{"compound": "Ca2TiSnO6", "space_group": "P4/mmm", "system": "on the lattice of Sr2TiSnO6", "method": "DFT-PBEsol", "average nearest-neighbor distance [Å]": 2.112, "avg. NN distance at the Ca site (12 neighbors) [Å]": 2.815}
{"compound": "CdNiSe2", "space_group": "R3m", "system": "+1.6% biaxial strain in the (0001) plane, other dimensions held", "method": "DFT-PBE", "average nearest-neighbor distance [Å]": 2.458, "shortest Ni–neighbor distance in the first coordination shell [Å]": 2.370, "longest center-to-vertex distance in the Ni coordination polyhedron [Å]": 2.441}
{"compound": "rhombohedral BiAlO3", "method": "DFT-r2SCAN", "E_form [eV per atom]": -2.3}
{"compound": "Al4TeSeS2", "space_group": "P3m1, #156", "method": "PET-MAD-S 1.6+D3(BJ) (machine-learned potential)", "remark": "without LO-TO splitting", "highest-frequency Γ mode without LO–TO splitting [cm^-1]": 460}
{"compound": "BaSrTiSnO6", "space_group": "F-43m", "method": "rigid-ion Morse (force field)", "mean atomic volume [Å3/atom]": 13}
{"compound": "GeSi9", "space_group": "R3m", "system": "+2% uniaxial strain along [1-100]", "method": "Tersoff (force field)", "mean atomic volume [Å3/atom]": 20}
{"compound": "Zr3N2O3", "space_group": "Cmc21", "method": "HSE06@PBE", "calculated VBM–CBM gap [eV]": 4.3}
{"compound": "beta-trisilicon tetranitride", "system": "+1.2% uniaxial strain along [1-100]", "method": "DFT-PBEsol", "mean atomic volume [Å3/atom]": 11, "expt.": "unstrained Si3N4 (P63/m): volume = 10.42 Å³/atom (diffraction)"}
{"compound": "K2MgSiO4", "space_group": "F-43m", "method": "MACE-MPA-0 (machine-learned potential)", "mean atomic volume [Å3/atom]": 17}
{"compound": "dhcp Al", "space_group": "P63/mmc", "method": "DFT-PBE", "mean atomic volume [Å3/atom]": 17, "expt.": "Al (Fm-3m): volume = 16.60 Å³/atom (diffraction)"}
{"compound": "CdSb (cadmium monoantimonide)", "space_group": "F-43m, #216", "method": "PET-OMat-S (machine-learned potential)", "mean atomic volume [Å3/atom]": 35, "expt.": "CdSb (Pbca): volume = 28.46 Å³/atom (diffraction)"}
{"compound": "SrZrCO", "space_group": "P3m1, #156", "method": "MACE-MPA-0 (machine-learned potential)", "min. optical phonon freq. at Γ (imag. as negative) [cm^-1]": 91.19}